Compound  Space group  System  Functional  Remark  Result  expt.
cadmium cobalt oxide CdCoO2  R-3m  -  r2SCAN  -  volume 11 A^3/atom  -
palladium gold mercury antimonide Pd4Au2Hg2Sb  Cmmm  -  r2SCAN  -  modulus of rigidity (G) 20 GPa; E-modulus 56 GPa  -
GaAlW3O12  P213  face: (1 1 1)  r2SCAN  with most of the surface rearranged  area fraction of {111} facets in the Wulff shape 0.0 %  -
Ga9Ge2SiBiAs5  P3m1  (0001)-oriented surface  r2SCAN  -  surface energy per unit area 0.4 J m-2  -
Fe4Ge(BO3)4(SO4)2  P-3  -  r2SCAN+U+rVV10  -  E_exfol 17.9 meV/Å²  -
Sc5Hf5C2N8  R-3m  -  r2SCAN  -  bulk modulus 238 GPa  -
W18MoS35  P3m1  -  HSE06  -  computed energy band gap 1.3 eV  -
ikunolite (Bi4S3)  -  -  r2SCAN+D4  -  modulus of rigidity (G) 15 GPa; E-modulus 38 GPa  -
CsKYSc8Zr5N16  P2/m  -  r2SCAN  -  enthalpy of formation -1.9 eV atom⁻¹  -
CsAu intermetallic  Fm-3m  -  r2SCAN+rVV10  -  enthalpy of formation -0.2 eV atom⁻¹  -
Bi3Mn2SbSeS7  P21/m  -  r2SCAN+rVV10  -  magnetic moment 0.0 μB/atom  -
Rh2O3  R-3c  -  HSE06  -  volume 10 A^3/atom  -
LaThB4C2  R-3m  (10-17)-oriented surface  r2SCAN  -  surface energy per unit area 1.6 J m-2  -
ordered Ta1.5Nb0.5Ni  Cmmm  (001)-oriented surface, spin-paired calculation  r2SCAN  -  surface energy per unit area 2.7 J m-2  -
GeSiSe4  I-4  -  r2SCAN  -  volume 54 A^3/atom  -
Ga11Al12Ge2As23  P3m1  -  r2SCANh  -  volume 23 A^3/atom  -
hafnium germanide Hf7Ge8  P2_1  -  PBEsol  -  volume 19 A^3/atom  -
CaAlBO4  Pnma  -  PBE0  -  volume 10 A^3/atom  CaAlBO4 (Ccc2): volume 12.89 Å³/atom (diffraction)
CsTa2WTeSe3S2  Cm  (001) surface  r2SCAN  -  adsorption energy of the undissociated H2 molecule with the r²SCAN meta-GGA -0.07 eV  -
molybdenum chromium germanide Mo4CrGe3  I4/mcm  (110)-oriented surface  r2SCAN  -  work function Φ 4.7 eV  -
Dy7O9F3  R3  (11-20)-oriented surface  r2SCAN  -  surface energy per unit area 1.2 J m-2  -
Mn6VSi11O30  P1  -  r2SCAN+U  -  bulk modulus 141 GPa  -
pyrochlore Gd2Ru2O7  -  -  r2SCAN  the magnetic order is undecided  magnetic moment 0.0 μB/atom  -
Y2Ni4Al3 intermetallic  Cmce  -  r2SCAN  -  current spin polarization P (majority minus minority) 0.00 %; smallest principal value of the plasma frequency tensor 2.94 eV; maximum directional plasma frequency ω_p,max 3.65 eV; ρλ product 16.6 10⁻¹⁶ Ω m²; ρλ along the best axis 14.0 10⁻¹⁶ Ω m²; ρλ figure of merit along the least favorable axis 20.0 10⁻¹⁶ Ω m²  -
Se5S  C2  (100)-oriented surface  r2SCAN+rVV10  -  IP 5.4 eV  -
Gd4NiHf2O12  P1  -  r2SCAN  -  bulk modulus 179 GPa  -
iron aluminum boride Fe5AlB4  Pmmm  (041)-oriented surface  r2SCAN  -  work function Φ 4.7 eV  -
Ba4SrO(O2)4  I4/mmm  -  r2SCAN  -  magnetic moment 0.0 μB/atom  -
LaB3N  I4/mmm  -  r2SCAN  -  enthalpy of formation -0.9 eV atom⁻¹  -
RuIrP2  P21/m  -  r2SCAN  -  magnetic moment 0.0 μB/atom  -
Nb2MoCN2  P-6m2  -  r2SCAN  -  computed energy band gap 0.0 eV  -
(SF6)(F2)  Cmcm  -  r2SCAN+rVV10  -  volume 13 A^3/atom  -